According to r²SCAN, Lu4O9Sr3 (R32) has a crystal elongation from the Wulff construction of 1.049, an ECS flatness of 1, a surface energy weighted by Wulff facet area fractions of 1.14 J/m2, a formation energy ΔEf for a 5 nm crystallite of -3.343 eV/atom and an ECS sphericity of 0.93.
At the the study of adsorption in the RPA (on RPBE's orbitals and structures) level, the (010) surface of Dy2Ni2Tl (Cmmm) shows an energy of on-top CO relative to the most favourable alternative site in the random-phase approximation of 0.49 eV.
At the r²SCAN level, K2Te2Zn (Ibam) shows a density ρ of 3.71 g/cc, an energy relative to competing phases of -51 meV atom⁻¹ and a cohesive energy of 2.59 eV/atom.
According to r²SCAN, Sc6Se5 (C2/m) has a magnetic moment of 0.0 μB per atom.
According to r2SCAN+rVV10, a CdCsSe3Y(0 1 0) slab (Cmcm) (atoms: as cut) has an ionization energy (IE) calculated with a semilocal XC functional of 2.48 eV and an electron affinity at the semilocal level of -0.11 eV.
At the HSEsol level, Ag8Al7Mg16SbTe32 (I-42m) shows a magnetic moment of 0.0 μB per atom.
According to r²SCAN, a Co8Fe(2 1 1) slab (I4/mmm) has an E_surf of 2.7 J/m2.
At the r²SCAN level, Hf6TiZr (P-6m2) shows a bulk elastic modulus of 108 GPa.
According to G0W0 with spin-orbit coupling, tetragonal CaO6Sr2W has a theoretical bandgap of 5.1 eV. Measurements on CaO6Sr2W (double perovskite, P21/c) find a band gap of 3.51 eV (powder, optical gap quoted from earlier work).
At the r²SCAN level, Be2FePt3 (P4/mmm) shows an energy cost of the most favourable interchange of two atoms of different species of 1.41 eV.
At the r²SCAN level, a C4HfTi3(3 1 -1) slab (C2/m) (remark: on (31−1), with the saddle 0.47 eV below the gas) shows a r2SCAN activation energy for H2O dissociation from the gas phase of 0.00 eV.
According to r²SCAN, CuGaZr (P6_3/mmc) has a shear modulus μ of 73 GPa and a Young's modulus of 186 GPa.
According to r²SCAN, a Cu5O10V2(0 0 1) slab (P2_1/c) has a ΔE_H2O* (r2SCAN) of -0.67 eV, a ΔE_NH3* (r2SCAN) of -1.02 eV and an E_ads(H2O) − E_ads(NH3) (r2SCAN) of 0.35 eV.
According to r2SCAN, against HSE06's band edges, the iron interstitial (Fe_i) in HfO5Y2 (Cmcm) has a depth of the donor charge transition level from the CBM of 0.87 eV, an acceptor charge transition level referenced to the VBM of 5.02 eV and a trap depth of the deepest defect level, relative to the nearest band edge of 2.47 eV.
At the a learned potential, on slabs that it relaxed and DFT didn't level, RbC4O3N2H4I (P21/c) shows a Wulff-averaged surface energy from slabs optimized by a machine learning interatomic potential without DFT relaxation of 0.18 J/m2, a surface area share of the dominant form in the equilibrium morphology (slabs relaxed by ML potential, not DFT) of 21 %, an equilibrium morphology flatness from MLFF-optimised slabs without DFT re-optimisation of 1.52, an elongation of the Wulff polyhedron based on surface slabs relaxed by a machine-learned force field instead of DFT of 1.22 and a Wulff shape sphericity (MLIP-relaxed slabs, no DFT relaxation) of 0.87.
At the r2SCAN+rVV10 level, pyrite-type CdSe2 shows a lowest Γ-point optical vibrational wavenumber of 41 cm-1 and an ω_max(Γ) with LO–TO splitting of 272 cm-1.